Simulation summary

Task: estimate the PET-OMat-S (machine-learned potential) result for NbCo4Ga (space group F-43m).
Answer: longitudinal speed of sound in a polycrystal 5.559 km/s, transverse speed of sound in a polycrystal 2.599 km/s and elastic Debye temperature 378.2 K

Task: estimate the PET-OMat-S (machine-learned potential) result for Cu<sub>3</sub>Ta (space group P6<sub>3</sub>/mmc, hexagonal) (remark: without LO-TO splitting).
Answer: highest zone-center phonon frequency 235 cm⁻¹

Q: What does PBEsol give for CN<sub>5</sub>V<sub>2</sub>W<sub>4</sub> (space group P3m1, trigonal)?
A: The lowest optical phonon at the zone centre (negative if imaginary) is 58.75 cm⁻¹, the resistivity from phonons at 300 K (in the basal plane) is 20.57 μΩ cm, the resistivity from phonons at 300 K (along c) is 279.9 μΩ cm, the electron-phonon coupling constant λ is 0.603 and the electrons' mean free path at 300 K is 4.580 nm.

Q: What does PBEsol+SOC give for anti-ThCr2Si2-type BiGd<sub>2</sub>O<sub>2</sub> (+0.5% [001] uniaxial strain)?
A: The net magnetic moment is 2.8 μB per atom.

When CuORb (I4/mmm) is measured, a = 9.541, c = 5.812 Å (diffraction).
Q: What does r2SCAN give for CuORb (space group I4/mmm, tetragonal)?
A: The density is 4.192 g/cm³, the mean distance to the nearest neighbour is 2.162 Å, the lattice constant a is 9.477 Å, the lattice constant c is 5.822 Å and the mean distance from the Rb site to its 4 nearest neighbours is 2.889 Å.

Task: estimate the optB88-vdW result for D022 Al<sub>3</sub>Nb.
Answer: lowest optical phonon at the zone centre (negative if imaginary) 154.3 cm⁻¹

Task: estimate the r2SCAN result for Zn2Al3GaO8 (space group R-3m) (remark: doubtful).
Answer: hole mass (harmonic mean over directions) 0.912 m_e

Task: estimate the MACE-MPA-0 (machine-learned potential) result for OV<sub>2</sub> (space group P-3m1, trigonal).
Answer: volume 13 Å³ per atom

Q: What does r2SCAN give for CoPt (space group Pmma, orthorhombic) (remark: without LO-TO splitting)?
A: The highest zone-center phonon frequency is 230 cm⁻¹.

Q: What does rVV10 give for O<sub>4</sub>Sn<sub>3</sub>Zn (space group Pmm2, orthorhombic)?
A: The formation energy is -1.3 eV per atom.

Task: estimate the MN12-SX result for As<sub>4</sub>Cl<sub>4</sub>SeTe<sub>3</sub> (space group P1, triclinic).
Answer: computed band gap 1.3 eV

Task: estimate the optB88-vdW result for GeSiTi<sub>2</sub> (space group P2/m, monoclinic).
Answer: computed band gap 0.0 eV

Task: estimate the r²SCAN+rVV10 result for B<sub>2</sub>Co<sub>3</sub>Sc (space group P6/mmm, hexagonal) (+2% [11-20] uniaxial strain).
Answer: computed band gap 0.0 eV

Task: estimate the PET-MAD-S 1.6 (machine-learned potential) result for BrCl<sub>5</sub>InLiNa<sub>2</sub> (space group P1, triclinic).
Answer: bulk modulus 16 GPa

In the lab, LaMg (ζ) shows a formation enthalpy of -18 kJ/mol, or -0.0933 eV/atom.
Task: estimate the revTPSS result for LaMg (space group P4/nmm, tetragonal).
Answer: formation energy 0.0 eV per atom

Q: What does M06-SX give for As<sub>2</sub>H<sub>2</sub>K<sub>3</sub>RbZn<sub>2</sub> (space group Pm, monoclinic) (-3.6% strain along [001], no Poisson relaxation)?
A: The computed smallest direct gap is 2.598 eV.